Computed values

Within DFT-LDA, the (110) surface of AlTaO4 (C2/m) (10.9 Å film) is found to have a calculated bandgap of 3.69 eV.

Within DFT (PBE), the (100) surface of TiNiGeSi (Pmn21) (3.9 Å film) is found to have a calculated bandgap of 0.00 eV.

Within DFT (PBE), ScGe2SbSe5 (P3m1, no. 156) is found to have a calculated bandgap of 0.60 eV.

The (10-10) surface of Ga3PAs2 (P63mc) (3.4 Å film) was studied in HSE06@PBE, where its calculated bandgap equals 2.63 eV.

Within DFT (PBE), the (001) α-MgH2 surface (P42/mnm, no. 136) (6.0 Å thick film) is found to have a calculated bandgap of 3.59 eV.

α-Ga2O3 was studied in PBEsol+D3, where its calculated bandgap equals 2.73 eV. In experiments on Ga2O3 (R-3c), the band gap is 5.1 eV (α, corundum).

A sheet of In3Te2S was studied in HSE06@PBE, where its calculated bandgap equals 2.49 eV.

Within DFT-LDA, a 2D sheet of ordered W0.5Mo0.5SSe (Cm, no. 8) (layer count 3) is found to have a calculated bandgap of 1.00 eV. As measured, W0.5Mo0.5SSe (alloy, P63/mmc) has an optical gap of 1.74 eV (nanostructure, UV-Vis absorbance).

Within GW (G₀W₀@PBE), ordered Sc0.5In0.5N (P2/m, no. 10) is found to have a calculated bandgap of 2.51 eV.

A (001) film of RbBr (about 10 Å thick, with Cs for the outermost Rb) was studied in hybrid DFT (HSE06), where its calculated bandgap equals 5.27 eV.

the (10-10) wurtzite GaP surface (6.7 Å thick film) was studied in HSE06@PBE, where its calculated bandgap equals 2.28 eV. When GaP (wurtzite, P63mc) is measured, the band gap is 2.13 eV (nanostructure, 4 K).

Within DFT-LDA, ordered Mg0.5Zn0.5Se (R3m, no. 160) is found to have a calculated bandgap of 1.26 eV.

Within HSE06@PBE, the (010) surface of AlBN2 (Cm) (4.1 Å film) is found to have a calculated bandgap of 2.59 eV.

Within DFT-LDA, a (11-20)-cut slab of CoFe (with a thickness of about 9 Å) (remark: doubtful) is found to have a calculated bandgap of 0.00 eV.

Within DFT-LDA, the (111) L12 Fe3Ge surface (10.5 Å thick film) is found to have a calculated bandgap of 0.00 eV.

Within hybrid DFT (HSE06), a sheet of GeSb2STe3 (R3m) (1 layer) is found to have a calculated bandgap of 0.47 eV.

Within HSE06@PBE, the (11-20) CsSbF6 surface (R-3, no. 148) (4.1 Å thick film) is found to have a calculated bandgap of 7.73 eV.

Within HSE06@PBE, a (110) film of BN (about 9 Å thick) is found to have a calculated bandgap of 3.78 eV.

Within DFT (PBEsol), the (100) surface of VWN2 (Imm2) (5.6 Å film) is found to have a calculated bandgap of 0.00 eV.

Within LDA+SOC, a 2D sheet of 1T-PtSe2 (P-3m1, no. 164) (layer count 2) is found to have a calculated bandgap of 0.16 eV. In the lab, PtSe2 (1T, P-3m1) shows a band gap of 1.95 eV (monolayer, film, scanning tunnelling spectroscopy).

Within DFT (r2SCAN), the (100) Ru2CuAl6 surface (C2/m, no. 12) (8.4 Å thick film) is found to have a calculated bandgap of 0.00 eV.

half-Heusler ScPdSb (F-43m, no. 216) was studied in hybrid DFT (HSE06), where its calculated bandgap equals 0.53 eV. Experiment gives it a band gap of 0.23 eV.

Within HSE06@PBE, a (0001)-cut slab of SiO2 (roughly 13 Å in thickness, outermost O sites occupied by Se) is found to have a calculated bandgap of 3.62 eV.

Within DFT (PBE), the (11-20) ordered LiCd0.5Zn0.5P surface (R3m, no. 160) (6.3 Å thick film) is found to have a calculated bandgap of 0.92 eV.

The (111) surface of MgCd3 (Pm-3m) (7.7 Å film) was studied in DFT (PBE), where its calculated bandgap equals 0.00 eV. In experiments on bulk MgCd3 (DO_19, P63/mmc), the band gap is 0 eV (a metal, no gap).

Within DFT-LDA, a (100)-cut slab of Cu3Si (roughly 7 Å in thickness, outermost Cu sites occupied by Au) is found to have a calculated bandgap of 0.00 eV.

Within DFT (PBEsol), iridarsenite (IrAs2) (P21/c) is found to have a calculated bandgap of 0.87 eV. Experimentally, IrAs2 (P21/c) has an optical gap of 1.0 eV (300 K, direct, approximate).

The (11-20) surface of GaInPSb (R3m) (6.4 Å film) was studied in DFT (PBE), where its calculated bandgap equals 0.28 eV.

Within PBE+D3, a 2D sheet of ordered In0.75Ga0.25Se (Pm, no. 6) (layer count 2) is found to have a calculated bandgap of 1.06 eV.

Within DFT (PBEsol), the (11-20) LiCuHBr surface (R3m, no. 160) (7.5 Å thick film) is found to have a calculated bandgap of 2.32 eV.

A sheet of MoSSe (P-3m1) (3 layers) was studied in rev-vdW-DF2, where its calculated bandgap equals 0.70 eV. Experiment gives MoSSe (P3m1) an optical gap of 1.68 eV (film, 1 layer, photoluminescence).

A 2D sheet of ordered PbSe0.75S0.25 was studied in HSE06@PBE, where its calculated bandgap equals 1.69 eV.